DFT results

Crystal & Space group & Case & Functional & Remark & Result & measured \\
\hline
Hg$_{2}$ZnSTe$_{2}$ & Cm, monoclinic & antimony dopant on a tellurium site (SbTe) (site 2 of 4), site fraction 1/12 & r2SCAN+rVV10 & - & substitution energy 0.97 eV & - \\
dreyerite (BiVO$_{4}$) & - & - & HSE06 & - & calculated band gap 3.72 eV & - \\
Sc$_{7}$NiBr$_{12}$ & R$\bar{3}$, rhombohedral & - & HSE06 & doubtful & calculated maximum bandgap in the neighbourhood of the Fermi energy 1.106 eV & - \\
CuAu-ordered CuInS2 & P-4m2 & W substituting for In, 1 in 8 & HSE06 & - & calculated maximum bandgap in the neighbourhood of the Fermi energy 0.637 eV; calculated ε(lowest unoccupied) − ε(highest occupied) 0.498 eV; net spin magnetic moment per cell 1 Bohr magnetons; largest on-site spin moment 0.629 Bohr magnetons & undoped CuInS2 (I-42d): band gap 1.53 eV (bulk) \\
MgMn$_{2}$Cl$_{6}$ & C2/m, monoclinic & nanosheet, 1L & r2SCAN+rVV10 & not the ground state & cleavage energy 0.19 J m-2 & - \\
LiMgLa$_{2}$Au$_{4}$Zn$_{4}$ & C2/m, monoclinic & - & r2SCAN+SOC & - & calculated band gap 0.00 eV & - \\
Ta2Nb3Ru5 & P2/m & neutral Ta-on-Ru antisite (next to 4 Nb, 6 Ru and 4 Ta), 30-atom cell, from the pure elements & r2SCAN+SOC & doubtful: it includes the strain energy of another functional's geometry & ΔE$_{f}$ 1.58 eV & - \\
NaBa$_{3}$Ta$_{2}$O$_{9}$ & P$\bar{3}$m1, trigonal & neutral sodium on the barium site (NaBa) (site 1 of 2), 30-atom host supercell, chemical potentials taken from the elemental phases & LDA & doubtful: it includes the strain energy of another functional's geometry & ΔE$_{f}$ 5.77 eV & - \\
Co2NiAl3 & P3m1 & (11-20) surface, 4.0 Å film & PBEsol & - & mean distance to the closest neighbouring atom 2.356 Å; film thickness (nucleus to nucleus) 2.999 Å; minimum atomic pair distance r$_{min}$ 2.187 Å & - \\
K$_{2}$PbSn$_{2}$Se$_{4}$ & C2/m, monoclinic & (010) surface plane, thickness t = 4.2 Å & HSE06 & - & surface energy 0.19 J m-2 & - \\
Ba$_{2}$PdAu$_{6}$Si & R$\bar{3}$m, rhombohedral & neutral barium interstitial (Ba$_{i}$), 30-atom host supercell & PBEsol & - & DOS within ~0.4 eV of E$_{F}$ 0.408 states/eV per atom & - \\
CdCa4O5 & C2/m & - & SevenNet-l3i5 (machine-learned potential) & - & atomic volume 14.0 A^3/atom & - \\
U$_{3}$O$_{8}$ & Cmmm, orthorhombic & (100) surface plane, thickness t = 3.5 Å & PBEsol+U & - & calculated band gap 1.14 eV & U3O8 (Amm2): band gap 1.89 eV (film, UV-vis spectroscopy) \\
CaCu4Zn4 & - & (101) film, about 11 Å thick (on the ordered crystal's own axes), with Li for the outermost Cu & PBEsol & - & electron work function 3.32 eV & - \\
Ti$_{8}$Ta & I4/mmm, tetragonal & (100) surface plane, thickness t = 8.7 Å & PBEsol & - & DOS within ~0.2 eV of E$_{F}$ 1.726 states/eV per atom & - \\
Ba$_{5}$Sb$_{4}$ & Cmce, orthorhombic & - & sX-LDA & - & calculated band gap 0.50 eV & - \\
ScGa$_{2}$AlO$_{6}$ & C2/c, monoclinic & (001) surface plane, thickness t = 5.2 Å & PBEsol & - & surface energy 1.15 J m-2 & - \\
NbSn$_{2}$PtS$_{8}$ & P2/m, monoclinic & - & HSE06+D3(BJ) & - & calculated band gap 0.00 eV & - \\
cubic BAs & F-43m & Mn substituting for B, 1 in 27 & r2SCAN+rVV10 & - & net spin magnetic moment per cell 4 Bohr magnetons; largest on-site spin moment 3.514 Bohr magnetons & - \\
Ba$_{2}$MgAsSb & Cmc2$_{1}$, orthorhombic & - & PET-MAD-S 1.6 (machine-learned potential) & without LO-TO splitting & highest optical phonon frequency at Γ 253 cm⁻¹ & - \\
RbPt2Se2S & C2/m & - & r2SCAN & - & atomic volume 26.1 A^3/atom & - \\
CaSnF$_{6}$ & Fm$\bar{3}$m, cubic & (001) surface plane, thickness t = 8.4 Å & HSE12s & - & calculated band gap 8.18 eV & - \\
Ba$_{3}$Y$_{2}$MoO$_{9}$ & P$\bar{3}$m1, trigonal & neutral barium vacancy (VBa) (site 1 of 2), 30-atom host supercell & r2SCAN & - & average nearest-neighbor outward relaxation at the defect site 0.058 Å; displacement d$_{max}$ of the most displaced host atom 0.117 Å & - \\
LuZnSn2 & - & (100) film, about 8 Å thick & HSE06 & - & calculated band gap 0.00 eV & - \\